First-principles data

crystal, space group, method, Tc obtained by solving the anisotropic Eliashberg equations [K], experiment
trigonal Lu3SeS2, "P-3m1, trigonal", anisotropic Eliashberg theory in PBEsol, 3.7, -
orthorhombic Ti10Ga3Sb3, "Fmm2, orthorhombic", anisotropic Eliashberg theory in PBEsol, 0.2, -
cubic Zr3GaC4, "Pm-3m, cubic", anisotropic Eliashberg theory in PBEsol, 6.0, -
orthorhombic HoPtGe, "Pnma, orthorhombic", anisotropic Eliashberg theory in PBEsol, 0.8, -
Pr12Ni6Ge, Im-3, anisotropic Eliashberg theory in PBEsol, 4.1, -
cubic Nb3Mo, "Fm-3m, cubic", anisotropic Eliashberg theory in PBEsol, 4.4, "Nb0.75Mo0.25 (alloy, bcc, Im-3m): superconducting temperature = 3.4 K"
hexagonal HfZrCu2Ga2, "P-6m2, hexagonal", anisotropic Eliashberg theory in PBEsol, 0.0, -
Sc3Se2S2, C2/m, anisotropic Eliashberg theory in PBEsol, 0.0, -
hexagonal Sc3GaN2, "P6_3/mmc, hexagonal", anisotropic Eliashberg theory in PBEsol, 6.7, -
rhombohedral Y3Pd4, "R-3, rhombohedral", anisotropic Eliashberg theory in PBEsol, 0.0, -
PtTe5, P2/m, anisotropic Eliashberg theory in PBEsol, 0.2, -
tetragonal Sn4SbTe3, "I4/mmm, tetragonal", anisotropic Eliashberg theory in PBEsol, 1.5, -
ZrTi3N4, Cmmm, anisotropic Eliashberg theory in PBEsol, 10.5, -
tetragonal Ta2Se, "P4/nmm, tetragonal", anisotropic Eliashberg theory in PBEsol, 6.8, "superconducting temperature = 3.8 K (by susceptibility, resistivity and heat capacity, on a polycrystal)"
Sc3AlO, Pm-3m, anisotropic Eliashberg theory in PBEsol, 0.2, -
orthorhombic Mg6Rh5Au, "Cmmm, orthorhombic", anisotropic Eliashberg theory in PBEsol, 0.0, -